Calculated properties

Si3GeN4SeO (space group P1) by r2SCAN meta-GGA (remark: doubtful) => harmonic average of the effective mass of holes over crystal directions 1.934 m₀
tetragonal Cd1 O2 Sn1 (space group P4mm) by DFT (PBEsol) => computed Eg^dir 1.077 eV
rhombohedral zinc silicon nitride (ZnSiN2) (space group R-3m), under biaxial strain of -3% in the (0001) plane by DFT (PBE) => low-frequency dielectric constant 44
orthorhombic N2 Ta1 V1 (space group Pmm2), -1% [100] uniaxial strain by revPBE (remark: doubtful) => near-Fermi-level density of states (DOS, window half-width ≈ 0.2 eV) 0.099 states/eV per atom
hexagonal Si2 Ta1 Ti1 (space group P-6m2) by DFT (PBE) => near-Fermi-level density of states (DOS, window half-width ≈ 0.2 eV) 0.455 states/eV per atom, mean Fermi velocity ⟨vF⟩ 6.336 10⁵ m/s
S2 Se2 Sn1 Zr1, nanosheet by DFT (PBE) (remark: doubtful) => near-Fermi-level density of states (DOS, window half-width ≈ 0.2 eV) 0.128 states/eV per atom
trigonal Al1 As3 Ga2 (space group P3m1), under biaxial strain of +0.8% in the (0001) plane by DFT (PBEsol) => volume 23 A^3/atom
orthorhombic ordered TaSi0.5Ge0.5 (space group Pmm2), +1.5% [010] uniaxial strain by DFT (PBEsol) => cell parameter a 3.152 Å, lattice parameter b 4.108 Å, length of lattice vector c 4.977 Å, mass density 11.92 g/cm3, nearest-neighbor distance averaged over all atoms 2.684 Å, shortest Ta–X distance (X in the first shell) 2.673 Å
β-gallium monosulfide (space group P6_3/mmc), initial structure: P63/mmc by HSE06@PBE => computed Eg^dir 2.542 eV [experiment: smallest direct gap 2.92 eV (modulated reflectance at room temperature)]
B2 MnAu (space group Pm-3m), under biaxial strain of +3% in the (111) plane by AM05 (remark: doubtful: differences from other cells or methods may come from unequal k-meshes, smearings or other settings) => largest local spin magnetic moment μ_spin 3.959 μ_B [experiment: unstrained MnAu (distorted CsCl type, P4/mmm): ordered moment 3.5 μB (for Mn)]
trigonal ordered AlSe0.5S0.5 (space group P-3m1), lattice fixed to that of Ga2SeS by PBE+D3(BJ) => lowest zone-centre optic mode frequency (negative when imaginary) 27.66 1/cm, average ε∞ 6.415, polarization-averaged long-wavelength refractive index 2.533, ne − no -0.280
Cd3ZnF8, sheet by AM05 => conduction band minimum below the vacuum level 4.6 eV
AuInO2 (space group R-3m) by r2SCAN meta-GGA => cell parameter a 3.325 Å, length of lattice vector c 18.58 Å, mass density 9.630 g/cm3, nearest-neighbor distance averaged over all atoms 2.085 Å, shortest In–X distance (X in the first shell) 2.185 Å, d_max from In to its first coordination shell 2.185 Å
CuCrO2 (space group C2/m) by HSE03 => net magnetization 0.0 Bohr magnetons per atom
rhombohedral ordered Sc0.5Al0.5N (space group R-3m), under biaxial strain of +2% in the (11-20) plane by vdW-DF-cx => harmonic average of the effective mass of holes over crystal directions 0.483 m₀, E_strain 12.59 meV/atom, average in-plane stress (tensile positive) 9.927 GPa
cubic dipotassium hexachlororhenate by DFT (PBEsol) => mass density 3.421 g/cm3, nearest-neighbor distance averaged over all atoms 2.591 Å, cell parameter a 9.748 Å, avg. NN distance at the Re site (6 neighbors) 2.346 Å [experiment: density 3.34 g/cm³ (298 K), a = 9.795 Å (K2PtCl6 type, 120 K)]